First-principles data

According to PBE, orthorhombic cesium lead bromide (space group Pnma) has a unit-cell edge length a of 10.11 angstrom, a cell length b of 4.655 angstrom, a unit cell dimension c of 17.18 angstrom, a density ρ of 4.764 g/cm³ and an average nearest-neighbor distance of 3.152 angstrom. Experiment gives it a = 5.874 Å (perovskite, on the paper's own axes) and a density of 4.86 g/cm³ (orthorhombic).

According to PBEsol, cubic iron(II,III) oxide has a unit-cell edge length a of 8.275 angstrom, a density ρ of 5.427 g/cm³ and an average nearest-neighbor distance of 1.907 angstrom. Experimentally, it has a = 8.39 Å (magnetite) and a density of 5.2 g/cm³ (293 K).

According to PBEsol, Be3ZnO3Se (space group Pm) (-0.75% uniaxial strain along [100]) has a unit-cell edge length a of 5.117 angstrom, a cell length b of 3.134 angstrom, a unit cell dimension c of 5.413 angstrom, a density ρ of 4.211 g/cm³, an average nearest-neighbor distance of 1.729 angstrom and a d_min(Se–first shell) of 2.166 angstrom.

At the PBE level, Li2PbNAs (space group P4/mmm) (-0.5% biaxial strain in the (001) plane) shows a unit-cell edge length a of 4.145 angstrom, a unit cell dimension c of 4.745 angstrom, a density ρ of 6.315 g/cm³, an average nearest-neighbor distance of 2.304 angstrom, a d_min(Pb–first shell) of 2.372 angstrom and a distance from lead to the furthest atom in its first coordination sphere of 2.372 angstrom.

At the PBE level, YSc2InN4 (space group R3m) shows a unit-cell edge length a of 3.314 angstrom, a unit cell dimension c of 31.98 angstrom, a density ρ of 5.728 g/cm³ and an average nearest-neighbor distance of 2.309 angstrom.

According to PBE, bismuth vanadate (space group P-4m2) (at 5 GPa) has a unit-cell edge length a of 3.439 angstrom, a unit cell dimension c of 5.975 angstrom, a density ρ of 7.610 g/cm³, an average nearest-neighbor distance of 2.040 angstrom, a d_min(Bi–first shell) of 2.204 angstrom and a distance from bismuth to the furthest atom in its first coordination sphere of 2.204 angstrom. As measured, BiVO4 (pucherite, Pbcn) at ambient pressure has a density of 6.69 g/cm³.

According to PBE, niobium dioxide (space group C2/m) (-1.5% uniaxial strain along [001]) has a unit-cell edge length a of 13.28 angstrom, a cell length b of 3.900 angstrom, a unit cell dimension c of 6.767 angstrom, a density ρ of 5.058 g/cm³, an average nearest-neighbor distance of 1.939 angstrom and a d_min(O–first shell) of 1.785 angstrom. In experiments on unstrained NbO2 (I41/a), the density is 5.9 g/cm³ (single crystal, 293 K).

According to PBE, ZnSnO3 (space group R3c) (+0.75% uniaxial strain along [0001]) has a unit-cell edge length a of 5.340 angstrom, a unit cell dimension c of 14.33 angstrom, a density ρ of 6.534 g/cm³, an average nearest-neighbor distance of 2.034 angstrom, a d_min(Zn–first shell) of 2.024 angstrom and a distance from zinc to the furthest atom in its first coordination sphere of 2.024 angstrom. In the lab, unstrained ZnSnO3 (R3c) shows a = 5.262, c = 14.003 Å (powder).

At the PBE level, Ga6AlP7 (space group R3m) (+2% uniaxial strain along [11-20]) shows a unit-cell edge length a of 3.896 angstrom, a unit cell dimension c of 66.52 angstrom, a density ρ of 3.726 g/cm³, an average nearest-neighbor distance of 2.383 angstrom, a d_min(Al–first shell) of 2.381 angstrom and a distance from aluminum to the furthest atom in its first coordination sphere of 2.397 angstrom.

At the rev-vdW-DF2 level, MoReS4 (space group P-6m2) shows a unit-cell edge length a of 3.171 angstrom, a unit cell dimension c of 12.16 angstrom, a density ρ of 6.437 g/cm³ and an average nearest-neighbor distance of 2.408 angstrom.

According to PBEsol, Ni3Fe (space group P2/m) has a unit-cell edge length a of 4.279 angstrom, a cell length b of 2.459 angstrom, a unit cell dimension c of 8.171 angstrom, a density ρ of 9.096 g/cm³, an average nearest-neighbor distance of 2.429 angstrom and a lattice angle β of the conventional cell of 99.86 degrees.

At the r2SCAN level, HfZr2TiO8 (space group C222) (-2% uniaxial strain along [100]) shows a unit-cell edge length a of 5.463 angstrom, a cell length b of 10.48 angstrom, a unit cell dimension c of 5.638 angstrom, a density ρ of 5.522 g/cm³, an average nearest-neighbor distance of 2.007 angstrom and a d_min(Hf–first shell) of 2.064 angstrom.

At the PBEsol level, Al2PAs (space group R3m) (-1.2% biaxial strain in the (0001) plane) shows a unit-cell edge length a of 3.894 angstrom, a unit cell dimension c of 19.45 angstrom, a density ρ of 3.118 g/cm³, an average nearest-neighbor distance of 2.383 angstrom, a d_min(P–first shell) of 2.369 angstrom and a distance from phosphorus to the furthest atom in its first coordination sphere of 2.377 angstrom.

At the PBEsol level, willemite-II silicon nitride (space group I-43d) shows a unit-cell edge length a of 6.457 angstrom, a density ρ of 3.461 g/cm³, an average nearest-neighbor distance of 1.748 angstrom, a d_min(N–first shell) of 1.748 angstrom and a distance from nitrogen to the furthest atom in its first coordination sphere of 1.748 angstrom. In experiments on Si3N4 (phase not stated), the density is 3.18 g/cm³ (ceramic, >99% pure).

At the PBE level, Sc3Co13B2 (space group P6/mmm) shows a unit-cell edge length a of 4.824 angstrom and a unit cell dimension c of 10.80 angstrom.

According to rev-vdW-DF2, Ge2SiC (space group P-6m2) (at 4 GPa) has a unit-cell edge length a of 3.754 angstrom, a unit cell dimension c of 5.536 angstrom, a density ρ of 4.556 g/cm³, an average nearest-neighbor distance of 2.167 angstrom, a d_min(Ge–first shell) of 2.167 angstrom and a distance from germanium to the furthest atom in its first coordination sphere of 2.167 angstrom.

According to PBEsol, SnSi2O6 (space group C222) has a unit-cell edge length a of 5.217 angstrom, a cell length b of 9.554 angstrom, a unit cell dimension c of 5.874 angstrom, a density ρ of 3.073 g/cm³, an average nearest-neighbor distance of 1.654 angstrom and a d_min(Si–first shell) of 1.616 angstrom.

According to PBEsol, SrCaTi2O6 (space group I-42m) (-1.5% biaxial strain in the (001) plane) has a unit-cell edge length a of 5.326 angstrom, a unit cell dimension c of 7.892 angstrom, a density ρ of 4.738 g/cm³, an average nearest-neighbor distance of 2.045 angstrom, a d_min(O–first shell) of 1.927 angstrom and a distance from oxygen to the furthest atom in its first coordination sphere of 1.973 angstrom.

According to PBE, Ge2Bi2Te5 (space group Cm) (+1.6% biaxial strain in the (001) plane) has a unit-cell edge length a of 14.05 angstrom, a cell length b of 6.296 angstrom, a unit cell dimension c of 9.835 angstrom, a density ρ of 6.442 g/cm³, an average nearest-neighbor distance of 2.876 angstrom and a d_min(Ge–first shell) of 2.744 angstrom. As measured, unstrained Ge2Bi2Te5 (trigonal, P-3m1) has a density of 7.244 g/cm³ (from X-ray cell).

At the PBE level, rhombohedral lanthanum aluminate (-0.8% biaxial strain in the (0001) plane) shows a unit-cell edge length a of 5.368 angstrom, a unit cell dimension c of 13.23 angstrom, a density ρ of 6.453 g/cm³, an average nearest-neighbor distance of 2.027 angstrom, a d_min(O–first shell) of 1.912 angstrom and a distance from oxygen to the furthest atom in its first coordination sphere of 1.912 angstrom. In experiments on unstrained LaAlO3 (R-3c), a = 5.36, c = 13.086 Å (diffraction). In experiments on unstrained LaAlO3 (rhombohedral perovskite, R-3c), the density is 6.51 g/cm³.

According to PBE, TaO2 (space group I41/a) has a unit-cell edge length a of 9.737 angstrom, a unit cell dimension c of 6.015 angstrom, a density ρ of 9.921 g/cm³, an average nearest-neighbor distance of 1.982 angstrom and a shortest interatomic distance involving Ta of 1.964 angstrom. As measured, TaO2 (phase not stated) has a density of 10 g/cm³ (tetragonal).

At the PBEsol level, WTiO4 (space group Cmmm) (+0.75% biaxial strain in the (001) plane) shows a unit-cell edge length a of 6.677 angstrom, a cell length b of 6.909 angstrom, a unit cell dimension c of 2.819 angstrom, a density ρ of 7.551 g/cm³, an average nearest-neighbor distance of 1.980 angstrom and a d_min(Ti–first shell) of 1.968 angstrom.

According to PBEsol, BaCo2CN (space group Fmmm) (-1.5% biaxial strain in the (001) plane) has a unit-cell edge length a of 8.416 angstrom, a cell length b of 8.466 angstrom, a unit cell dimension c of 9.128 angstrom, a density ρ of 5.744 g/cm³, an average nearest-neighbor distance of 2.019 angstrom and a d_min(Ba–first shell) of 3.191 angstrom.

At the PBE level, Tb2Ni2In (space group P4/mbm) shows a unit-cell edge length a of 7.396 angstrom and a unit cell dimension c of 3.686 angstrom.